Formula	Space group	System	Functional	Remark	Result	observed
Mn3V2O8	#12	-	r2SCAN+U	-	calculated bandgap energy 0.51 eV	-
Fe2SeS3	Pmn21	-	hybrid DFT (HSE06)	-	calculated Eg^dir 2.59 eV	-
Th6GaGe2	#140	-	DFT (r2SCAN)	-	E_f -0.56 eV atom⁻¹	-
RbHg	P63/mmc	-	DFT (r2SCAN)	-	calculated bandgap energy 0.00 eV	RbHg (phase not stated): band gap 0 eV (a metal, no gap)
Tl2InCrF6	#225	-	r2SCAN+U	-	atomic volume 17.6 Å3/atom	-
TiSiAs	#62	-	r2SCAN+rVV10	-	theoretical density 5.32 g/cm3; energy relative to competing phases 69 meV atom⁻¹; E_coh 4.92 eV atom⁻¹; electronic density of states at the Fermi level N(EF) 0.49 per eV per atom	-
Tl2AgAuCl4	#132	-	r2SCAN+rVV10	-	modulus of rigidity (G) 8 GPa; Young's modulus 21 GPa	-
Y3PdAl3Si2	#189	-	DFT (r2SCAN)	-	net magnetization 0.00 μ_B/atom	-
Ca2Al2(B2O5)(BO3)2	#2	-	DFT (r2SCAN)	-	atomic volume 12.2 Å3/atom	-
LiEuGaS3	#12	-	DFT (r2SCAN)	the magnetic order is undecided	largest local moment 6.87 μB; μ_0M_s 0.49 T; E(lowest non-FM order) − E(FM) 0.0 meV per magnetic atom	-
MoCl3	#2	-	r2SCAN+rVV10	-	E_f -1.26 eV atom⁻¹	MoCl3 (α, C2/m): formation enthalpy -403.3 kJ/mol, or -1.045 eV/atom (298.15 K)
CsAgB2Se4	#46	-	r2SCAN+rVV10	-	E_f -0.39 eV atom⁻¹	-
RuRh8	Immm	no spin	DFT (r2SCAN)	-	E_f 0.00 eV atom⁻¹	-
TaCoCuAl4	#123	-	DFT (r2SCAN)	-	modulus of rigidity (G) 96 GPa; Young's modulus 236 GPa	-
CaSi2CN2	#9	-	DFT (r2SCAN)	-	atomic volume 11.5 Å3/atom	-
Mo3C	#167	-	DFT (r2SCAN)	-	atomic volume 13.3 Å3/atom	-
alpha-Li3AlH6	-	-	DFT-PBE	-	E_f -0.28 eV atom⁻¹	formation enthalpy -298.5 kJ/mol, or -0.3094 eV/atom (least negative of the experimental literature values in a review)
Li2AlF5	#2	-	DFT (r2SCAN)	-	theoretical density 3.04 g/cm3; E_coh 4.89 eV atom⁻¹	-
PbThBr6	R-3	-	hybrid DFT (HSE06)	-	calculated bandgap energy 4.17 eV	-
MnP-type VS	-	-	DFT-PBE	-	atomic volume 13.6 Å3/atom	volume 14.11 Å³/atom (diffraction)
K3Cu8Se8	#123	-	r2SCAN+rVV10	-	net magnetization 0.00 μ_B/atom	-
rock-salt CsF	Fm-3m	-	hybrid DFT (HSE06)	-	atomic volume 28.0 Å3/atom	volume 27.11 Å³/atom (diffraction)
Li3ZnInSi2	#25	-	r2SCAN+rVV10	-	E_f -0.22 eV atom⁻¹	-
LiVSi2O6	C2/c	-	r2SCAN+U	-	E_f -2.90 eV atom⁻¹	-